Compound; Space group; System; Theory; Remark; Result; expt.
Zr3N2; R-3m; -; GGA-PBEsol; without LO-TO splitting; highest optical phonon frequency at Γ 491 cm⁻¹; -
AlGa5N5As; #156; -; DFT-LDA; -; formation energy from the elements -0.7 eV per atom; -
Ir3SrB2; #191; -; SG4; -; lowest zone-center optical phonon frequency (negative if imaginary) 99.47 cm⁻¹; -
PbAt2; #186; ε_[11-20] = +1.2%, uniaxial; rVV10; -; lowest zone-center optical phonon frequency (negative if imaginary) 15.14 cm⁻¹; -
CaGe; Cmcm; -; GGA-PBEsol; -; volume 24 Å^3/atom; -
ordered Sc0.5Ga0.25Al0.25N; #82; -; GGA-PBEsol; -; low-frequency dielectric constant 12; -
CdGdPtGe2; I-4m2; -; AM05+U; -; calculated E_gap 0.0 eV; -
MnCo2Sn; Fm-3m; +3% biaxial strain in the (001) plane; HSE06 hybrid DFT; doubtful; volume 16 Å^3/atom; unstrained MnCo2Sn (Fm-3m): volume = 13.57 Å³/atom (diffraction)
ordered Mg0.25Cd0.5Zn0.25O; #8; -; r2SCAN meta-GGA; -; average electron effective mass 0.18 mₑ; -
AuNbTiSc; #99; -; PET-OMat-S (machine-learned potential); -; "C44 45.36 GPa; Poisson's ratio (Voigt–Reuss–Hill average) 0.379; polycrystalline P-wave velocity 4.135 km s⁻¹; v_t (polycrystal) 1.826 km s⁻¹; θ_D from the mean sound velocity 231.8 K"; -
Nb2W4C3Si3; #156; -; HSE06 hybrid DFT; -; calculated E_gap 0.0 eV; -
Al2Fe3Ge; #164; -; r2SCAN meta-GGA; "doubtful; without LO-TO splitting"; highest optical phonon frequency at Γ 377 cm⁻¹; -
AlInBP3; #8; -; GGA-PBEsol; -; average electron effective mass 0.33 mₑ; -
Al4IrCuTa4; #38; -; GGA-PBEsol; -; "N(E) within ~0.2 eV of E_F 0.502 states/eV per atom; Hill shear modulus 78.76 GPa; Hill Young's modulus E_H 206.3 GPa; Poisson's ratio (Voigt–Reuss–Hill average) 0.309; polycrystalline P-wave velocity 4.938 km s⁻¹; v_t (polycrystal) 2.594 km s⁻¹"; -
NiTaSi; #189; -; optB86b-vdW; -; formation energy from the elements -0.6 eV per atom; -
YMoO4; C2/c; -; HSE06 hybrid DFT; doubtful; calculated E_gap 1.0 eV; -
ordered VCoSi0.5Ge0.5; #115; -; MS2; doubtful: it includes the strain energy of another functional's geometry; formation energy referenced to the F-43m phases of VCoGe and VCoSi 0.701 meV atom⁻¹; -
HfZrMoCo; P4mm; on the lattice of HfZrMoRh; GGA-PBEsol; -; lowest zone-center optical phonon frequency (negative if imaginary) 84.64 cm⁻¹; -
AgYCaSrSe4; #10; under biaxial strain of +0.8% in the (001) plane; HSE06 hybrid DFT; -; calculated direct band gap 2.276 eV; -
Ca4LiP3N6; #229; -; r2SCAN meta-GGA; -; volume 15 Å^3/atom; -
ordered Ga0.2Sc0.8N; #44; -; HSE06 hybrid DFT; -; calculated direct band gap 3.830 eV; -
Ba5SnS6; C2/m; -; GGA-PBEsol; -; bulk modulus 48 GPa; -
NbSc2LiO6; #146; under biaxial strain of +1.5% in the (0001) plane; HSE06 hybrid DFT; -; lowest zone-center optical phonon frequency (negative if imaginary) 153.5 cm⁻¹; -
ZnCsAs; #129; -; PET-OMAD-S (machine-learned potential); -; formation energy from the elements -0.4 eV per atom; -
Sr3SSe2; #164; -; BEEF-vdW; -; volume 31 Å^3/atom; -
ReTaS2Se2; #156; -; r2SCAN+D3(BJ); -; N(E) within ~0.2 eV of E_F 0.671 states/eV per atom; -
LuBrI2; #11; -; r2SCAN+D3(BJ); -; calculated E_gap 2.9 eV; -
Sc2AlN3; P-3m1; -0.5% biaxial strain in the (0001) plane; HSEsol; -; volume 10 Å^3/atom; -
LiTaIrGa; F-43m; -; GGA-PBEsol; -; bulk modulus 195 GPa; -
TaV2WC4; #160; -; BLYP; -; N(E) within ~0.2 eV of E_F 0.444 states/eV per atom; -
ZrLiRbF6; #149; -; HSE06 hybrid DFT; doubtful; average electron effective mass 2.21 mₑ; -
ordered Ga1.5Al1.5N2As; #156; -; PET-OMat-S (machine-learned potential); -; bulk modulus 109 GPa; -